Simulation summary

According to DD-r2SCANH+SOC, orthorhombic TeO<sub>2</sub> (tellurium dioxide) (#43) has a calculated E<sub>g</sub> (direct) of 5.869 eV. Experiment gives TeO2 (alpha-TeO2 (paratellurite), P41212) a smallest direct gap of 3.79 eV (powder, diffuse reflectance spectroscopy). At the r²SCAN level, trigonal sodium lithium actinium phosphide NaLi<sub>2</sub>AcP<sub>2</sub> (#164) ((0001) in-plane biaxial strain of -1.5%) shows a strain-induced change in total energy of 3.665 meV per atom and an average of the two in-plane principal stresses (tension taken as positive) of -1.977 GPa. At the optB88-vdW level, orthorhombic V<sub>5</sub>Ag intermetallic (#65) shows a volume of 14.0 A^3/atom. According to MACE-MPA-0 (machine-learned potential), Er3InO (Pm-3m) has a polycrystalline shear modulus in the Voigt-Reuss-Hill approximation of 52.32 GPa, a Hill Young's modulus E<sub>H</sub> of 128.1 GPa, a single-crystal elastic constant C11 of 136.3 GPa, a single-crystal elastic constant C12 of 48.14 GPa, a single-crystal elastic constant C44 of 58.68 GPa and a Hill-averaged Poisson ratio of 0.225. According to mBEEF, hexagonal Lu<sub>2</sub>CS (#194) has a formation energy per atom of -1.44 eV/atom. According to PBEsol+DMFT, cubic Fe<sub>2</sub>Ni intermetallic (#227) has a largest paramagnetic-state d-shell local moment at long times of 1.593 μ_B and a largest instantaneous d-shell moment m<sub>inst</sub> of 2.234 μ_B. At the HSE level, cubic titanium niobium carbide TiNb<sub>3</sub>C<sub>4</sub> (#221) (at the lattice parameters of Nb<sub>3</sub>CrC<sub>4</sub>) shows a calculated band gap of 0.00 eV. According to MACE-MPA-0 (machine-learned potential), orthorhombic hafnium vanadium carbide HfV<sub>2</sub>C (#65) has an incompressibility of 151 GPa.